Calculated properties

According to DFT (LDA), Ni2CuSn intermetallic [Fm-3m] has a volume per atom of 12.5 Å^3/atom. In experiments on it, the volume is 13.05 Å³/atom (diffraction).
According to DFT-PBE, Mg3Sb2 (magnesium antimonide) [Pn-3m] has a volume per atom of 29.7 Å^3/atom. When Mg3Sb2 (P-3m1) is measured, the volume is 26.18 Å³/atom (diffraction).
At the PET-MAD-S 1.6 (machine-learned potential) level, NbN (niobium nitride) [P63mc] shows a volume per atom of 13.1 Å^3/atom. In experiments on NbN (Fm-3m), the volume is 10.50 Å³/atom (diffraction).
At the DFT-PBEsol level, Zn2SnSiO6 [R3] shows a volume per atom of 10.2 Å^3/atom.
According to DFT-PBE, PbMgTa2N4 (lead magnesium tantalum nitride) [I-4m2] has a volume per atom of 12.1 Å^3/atom.
According to DFT-PBE, Mg3ZnS2Se2 [I4/mmm] has a volume per atom of 19.0 Å^3/atom.
According to PET-OMAD-S (machine-learned potential), Sc2AlN3 (scandium aluminum nitride) [C2/m] has a volume per atom of 10.3 Å^3/atom.
According to PET-OMat-S (machine-learned potential), PdPtTe2Se2 [P2/m] has a volume per atom of 23.6 Å^3/atom.
According to DFT-PBE, Hf2TiO6 (hafnium titanium oxide) [Immm] has a volume per atom of 10.4 Å^3/atom.
At the MS2 level, B2 KI shows a volume per atom of 39.5 Å^3/atom. Experiment gives KI (Fm-3m) a volume of 43.78 Å³/atom (diffraction).
According to rev-vdW-DF2, CuO (copper oxide) [Cmce] has a volume per atom of 10.3 Å^3/atom. Experimentally, CuO (C2/c) has a volume of 9.85 Å³/atom (diffraction).
At the DFT (LDA) level, ZrNb3Si4 (zirconium niobium silicide) [Pm] (pressurized to 2 GPa) shows a volume per atom of 15.3 Å^3/atom.
According to DFT-PBE, MgCuO2 (magnesium copper oxide) [Cm] has a volume per atom of 12.0 Å^3/atom.
At the DFT-r2SCAN level, Na3LiNb4O12 (sodium lithium niobium oxide) [C2] (+0.75% (001) biaxial strain) shows a volume per atom of 13.7 Å^3/atom.
At the EAM (force field) level, Mo2PtAg intermetallic [Pmm2] (+2% uniaxial strain parallel to [001]) shows a volume per atom of 16.8 Å^3/atom.
At the DFT-PBE level, MoNBr [Cmmm] (pressurized to 6 GPa) shows a volume per atom of 15.8 Å^3/atom.
At the DFT-PBEsol level, CaMnFeP2 (calcium manganese iron phosphide) [I-4m2] (-2% (001) biaxial strain) shows a volume per atom of 13.9 Å^3/atom.
At the DFT-PBE level, RuNbO4 (ruthenium niobium oxide) [Cmmm] shows a volume per atom of 11.4 Å^3/atom.
At the MACE-MPA-0 (machine-learned potential) level, Cd2ZnTe3 [I-4m2] (-1% biaxial strain in the (001) plane) shows a volume per atom of 34.1 Å^3/atom.
At the DFT-PBE level, sillimanite (Al2SiO5) shows a volume per atom of 10.7 Å^3/atom. Measurements on Al2SiO5 (Pnma) find a volume of 10.35 Å³/atom (diffraction).
At the DFT (LDA) level, MgGe2O3 [P4mm] shows a volume per atom of 13.9 Å^3/atom.
At the DFT-r2SCAN level, TaVWN3 (tantalum vanadium tungsten nitride) [Amm2] shows a volume per atom of 9.9 Å^3/atom.
According to PET-MAD-S 1.6+D3(BJ) (machine-learned potential), 1T-HfSe2 [P-3m1] has a volume per atom of 25.1 Å^3/atom.
According to PET-MAD-S 1.6 (machine-learned potential), HfNb2N3 (hafnium niobium nitride) [P-3m1] has a volume per atom of 11.1 Å^3/atom.
According to DFT-PBEsol, cubic Nb3Sn (pressurized to 3 GPa) has a volume per atom of 17.9 Å^3/atom. Experimentally, Nb3Sn (Pm-3n) at ambient pressure has a volume of 18.42 Å³/atom (diffraction).
At the EAM (force field) level, CuAl3 intermetallic [P4/mmm] shows a volume per atom of 15.5 Å^3/atom.
At the DFT-PBE level, Pr3ZnC [Pm-3m] shows a volume per atom of 24.7 Å^3/atom.
According to DFT-PBEsol, CuV2O6 (copper vanadium oxide) [P-1] (+0.75% (010) biaxial strain) has a volume per atom of 12.6 Å^3/atom.
At the DFT-PBE level, InGaAl2O6 (indium gallium aluminum oxide) [R3] shows a volume per atom of 10.1 Å^3/atom.
According to EAM (force field), TiMo7 intermetallic [C2/m] (-3% uniaxial strain parallel to [001]) has a volume per atom of 15.6 Å^3/atom.
At the GFN1-xTB (tight binding) level, InP (indium phosphide) shows a volume per atom of 26.7 Å^3/atom. Experimentally, it has a volume of 25.27 Å³/atom (diffraction).
According to DFT-PBE, β-cristobalite SiO2 [I-42d] has a volume per atom of 15.6 Å^3/atom. Measurements on SiO2 (P3221) find a volume of 12.56 Å³/atom (diffraction).